Calculated properties

W<sub>3</sub>C<sub>2</sub> (space group R-3c, no. 167)
functional: HSE06
volume: 11.6 Å³ per atom

Hf<sub>2</sub>ZrMoN<sub>4</sub> (space group Pmmm, no. 47)
functional: r²SCAN+D3(BJ)
volume: 11.2 Å³ per atom

SrZn<sub>2</sub>Ge<sub>2</sub> (space group C2/m, no. 12)
functional: PBEsol
volume: 19.8 Å³ per atom

SiC (space group Cmmm), at 2 GPa
functional: GFN1-xTB (tight binding)
volume: 15.1 Å³ per atom
experimental value: SiC (24-layer polytype, R3m) at ambient pressure: volume 10.37 Å³/atom (diffraction)

Ra<sub>4</sub>SO<sub>3</sub> (space group C2/m, no. 12)
functional: PET-MAD-S 1.6+D3(BJ) (machine-learned potential)
volume: 27.3 Å³ per atom

Sc<sub>9</sub>HfZr<sub>2</sub> (space group Immm, no. 71)
functional: HSE06
volume: 24.4 Å³ per atom

Cd<sub>3</sub>Zn<sub>2</sub>Se<sub>3</sub>STe (space group Cm, no. 8), uniaxial [010] strain of +1%
functional: Stillinger-Weber (force field)
volume: 26.2 Å³ per atom

Mg2Y2Ag3Au (space group I4mm)
functional: r²SCAN
volume: 20.9 Å³ per atom

K2Ta2SeS3 (space group P3m1)
functional: PBEsol
volume: 20.0 Å³ per atom

GeCSi<sub>6</sub> (space group Pm, no. 6)
functional: HISS
volume: 17.4 Å³ per atom

GaAlAsSb (space group Pmm2, no. 25)
functional: r²SCAN-L
volume: 25.9 Å³ per atom

HfZn (space group Pm-3m, no. 221)
functional: r²SCAN
volume: 17.6 Å³ per atom